Computed values

## Cu2AgIn (F-43m)
DFT (PBEsol) results
density: 9.575 g/cm³
mean distance to the nearest neighbour: 2.701 Å
lattice constant a: 6.237 Å
mean distance from the Cu site to its 8 nearest neighbours: 2.701 Å

## Co5 Pt3 Si8 (Cm, monoclinic)
DFT (PBE) results
density: 8.747 g/cm³
mean distance to the nearest neighbour: 2.307 Å
lattice constant a: 11.92 Å
lattice constant b: 6.674 Å
lattice constant c: 5.271 Å
β of the conventional cell: 90.55 °

## Au1 Ge2 Pd1 Zn2 (R3m, rhombohedral)
DFT (PBEsol) results
density: 9.012 g/cm³
mean distance to the nearest neighbour: 2.549 Å
lattice constant a: 4.204 Å
lattice constant c: 20.92 Å
mean distance from the Pd site to its 8 nearest neighbours: 2.552 Å

## SnNb2CGe2 (I-4m2)
DFT (r2SCAN) results
density: 6.241 g/cm³
mean distance to the nearest neighbour: 2.361 Å
lattice constant a: 3.390 Å
lattice constant c: 21.39 Å
mean distance from the Nb site to its 2 nearest neighbours: 2.025 Å

## F1 H4 P1 (P6_3mc, hexagonal)
DFT (PBEsol) results
density: 0.676 g/cm³
mean distance to the nearest neighbour: 1.280 Å
lattice constant a: 5.745 Å
lattice constant c: 9.287 Å
mean distance from the P site to its 4 nearest neighbours: 1.575 Å

## Al1 B1 N3 Y1 (P3m1, trigonal)
DFT (r2SCAN) results
density: 4.152 g/cm³
mean distance to the nearest neighbour: 1.787 Å
lattice constant a: 3.146 Å
lattice constant c: 7.875 Å
mean distance from the Y site to its 4 nearest neighbours: 2.160 Å

## Al2 Ga1 In1 Sb4 (P-4m2, tetragonal)
DFT (PBE) results
density: 4.761 g/cm³
mean distance to the nearest neighbour: 2.722 Å
lattice constant a: 4.475 Å
lattice constant c: 12.64 Å
mean distance from the Sb site to its 4 nearest neighbours: 2.740 Å

## Hf1 S4 V1 (C2/m, monoclinic), AFM, alternating (001) planes
PBE+D3(BJ) results
density: 5.254 g/cm³
mean distance to the nearest neighbour: 2.409 Å

## Zr2TiC3 (P-3m1)
DFT (PBE) results
density: 6.080 g/cm³
mean distance to the nearest neighbour: 2.283 Å
lattice constant a: 3.255 Å
lattice constant c: 7.928 Å
mean distance from the Zr site to its 6 nearest neighbours: 2.328 Å

## Cd3 Ge3 S1 Te5 (Pmmm, orthorhombic)
DFT (PBE) results
density: 6.380 g/cm³
mean distance to the nearest neighbour: 2.933 Å
lattice constant a: 4.213 Å
lattice constant b: 5.946 Å
lattice constant c: 12.73 Å
mean distance from the Ge site to its 6 nearest neighbours: 2.985 Å

## ZrSn3O8 (I-42m)
DFT (PBEsol) results
density: 6.981 g/cm³
mean distance to the nearest neighbour: 2.024 Å
lattice constant a: 5.051 Å
lattice constant c: 10.73 Å

## Ag1 Al1 O2 (P3m1, trigonal)
DFT (PBEsol) results
density: 5.633 g/cm³
mean distance to the nearest neighbour: 1.872 Å
lattice constant a: 3.040 Å
lattice constant c: 6.146 Å
mean distance from the Ag site to its 4 nearest neighbours: 2.305 Å

## Ag2 Si1 Sn1 (Pmn2_1, orthorhombic)
DFT (r2SCAN) results
density: 7.523 g/cm³
mean distance to the nearest neighbour: 2.678 Å
lattice constant a: 3.735 Å
lattice constant b: 6.427 Å
lattice constant c: 6.667 Å
mean distance from the Ag site to its 9 nearest neighbours: 2.865 Å

## AlN (P-6m2)
DFT (PBEsol) results
density: 3.844 g/cm³
mean distance to the nearest neighbour: 2.074 Å
lattice constant a: 2.820 Å
lattice constant c: 2.571 Å
shortest distance from Al to another atom: 2.074 Å
experimental value: AlN (2H, P63mc): density = 3.26 g/cm³

## Ba1 O6 Sr1 Ti2 (Fm-3m, cubic), +2.4% (110) biaxial strain
DFT-LDA results
density: 5.618 g/cm³
mean distance to the nearest neighbour: 2.122 Å
shortest distance from Ti to its first shell of neighbours: 1.963 Å
longest distance from Ti to its first shell of neighbours: 2.001 Å
strain normal to the (110) plane: -1.436 %

## As1 Cd6 P3 (R-3m, rhombohedral)
DFT (PBEsol) results
density: 5.869 g/cm³
mean distance to the nearest neighbour: 2.664 Å
lattice constant a: 8.856 Å
lattice constant c: 10.53 Å
mean distance from the Cd site to its 8 nearest neighbours: 2.895 Å

## Ga1 Pb1 Ti6 (Pm-3, cubic)
DFT (PBE) results
density: 6.693 g/cm³
mean distance to the nearest neighbour: 2.624 Å
lattice constant a: 5.192 Å
mean distance from the Ti site to its 14 nearest neighbours: 3.017 Å

## Al3 O6 Sc1 (P-3m1, trigonal)
DFT (PBEsol) results
density: 3.785 g/cm³
mean distance to the nearest neighbour: 1.893 Å
lattice constant a: 3.116 Å
lattice constant c: 11.58 Å
mean distance from the Al site to its first shell of neighbours: 1.908 Å

## Ag1 Co1 Mn2 Sb2 (R3m, rhombohedral)
DFT (PBE) results
density: 7.539 g/cm³
mean distance to the nearest neighbour: 2.537 Å
lattice constant a: 4.288 Å
lattice constant c: 21.58 Å
mean distance from the Ag site to its 8 nearest neighbours: 2.753 Å

## anatase TiO2 (I4_1/amd, tetragonal)
DFT (PBE) results
density: 3.777 g/cm³
mean distance to the nearest neighbour: 1.948 Å
lattice constant a: 3.803 Å
lattice constant c: 9.713 Å
mean distance from the Ti site to its 6 nearest neighbours: 1.967 Å
experimental value: density = 3.9 g/cm³ (anatase), a = 3.784, c = 9.515 Å (anatase)

## Ag3 Au1 In3 Sb1 (Pmm2, orthorhombic)
DFT (PBEsol) results
density: 9.726 g/cm³
mean distance to the nearest neighbour: 2.868 Å
lattice constant a: 4.265 Å
lattice constant b: 8.886 Å
lattice constant c: 4.446 Å
mean distance from the Au site to its 6 nearest neighbours: 2.865 Å

## Nb2 P3 Ta1 (C2/m, monoclinic)
DFT (r2SCAN) results
density: 7.895 g/cm³
mean distance to the nearest neighbour: 2.526 Å
lattice constant a: 14.09 Å
lattice constant b: 3.408 Å
lattice constant c: 8.713 Å
β of the conventional cell: 112.5 °

## Ge1 O8 Ti1 Zr2 (I-4, tetragonal)
DFT (PBEsol) results
density: 5.671 g/cm³
mean distance to the nearest neighbour: 1.869 Å
lattice constant a: 4.912 Å
lattice constant c: 10.46 Å
mean distance from the Ge site to its 4 nearest neighbours: 1.777 Å

## O6 Pb2 Sn1 Ti1 (Fm-3m, cubic)
DFT (PBE) results
density: 8.478 g/cm³
mean distance to the nearest neighbour: 2.162 Å
lattice constant a: 8.095 Å
shortest distance from Pb to another atom: 2.862 Å

## ZnNiPCl (I-4m2)
DFT (PBE) results
density: 4.635 g/cm³
mean distance to the nearest neighbour: 2.358 Å
lattice constant a: 4.629 Å
lattice constant c: 12.74 Å
mean distance from the Zn site to its 5 nearest neighbours: 2.439 Å

## hcp Ru (P6_3/mmc, hexagonal)
DFT (PBEsol) results
density: 12.60 g/cm³
mean distance to the nearest neighbour: 2.631 Å
lattice constant a: 2.692 Å
lattice constant c: 4.245 Å
mean distance from the Ru site to its 12 nearest neighbours: 2.661 Å
experimental value: density = 12.37 g/cm³ (hcp), a = 2.704, c = 4.281 Å (293 K)

## Cu2MgSi2O6 (R-3)
DFT (PBE) results
density: 3.745 g/cm³
mean distance to the nearest neighbour: 1.730 Å
lattice constant a: 5.295 Å
lattice constant c: 16.63 Å
mean distance from the Cu site to its 3 nearest neighbours: 2.001 Å

## Ba1 Ca1 Hf2 O6 (Amm2, orthorhombic)
DFT-LDA results
density: 7.643 g/cm³
mean distance to the nearest neighbour: 2.129 Å
lattice constant a: 8.148 Å
lattice constant b: 5.751 Å
lattice constant c: 5.846 Å
mean distance from the Ca site to its 12 nearest neighbours: 2.868 Å

## C3 Ta2 Ti1 (P-3m1, trigonal)
DFT (r2SCAN) results
density: 11.37 g/cm³
mean distance to the nearest neighbour: 2.209 Å
lattice constant a: 3.135 Å
lattice constant c: 7.649 Å
mean distance from the Ti site to its 6 nearest neighbours: 2.201 Å

## Ge3 Hf1 O8 (Immm, orthorhombic)
DFT (PBE) results
density: 6.867 g/cm³
mean distance to the nearest neighbour: 1.929 Å
lattice constant a: 6.013 Å
lattice constant b: 6.423 Å
lattice constant c: 6.566 Å
mean distance from the Hf site to its 6 nearest neighbours: 2.055 Å

## Ag1 C1 Li1 O3 (P2_1/c, monoclinic), P21 atomic arrangement with 83% mixed pairs
DFT (PBEsol) results
density: 4.109 g/cm³
mean distance to the nearest neighbour: 1.542 Å
lattice constant a: 5.277 Å
lattice constant b: 9.137 Å
lattice constant c: 6.960 Å
β of the conventional cell: 122.6 °

## L10 FePd, AFM, alternating (110) planes
DFT (PBEsol) results
density: 10.22 g/cm³
mean distance to the nearest neighbour: 2.616 Å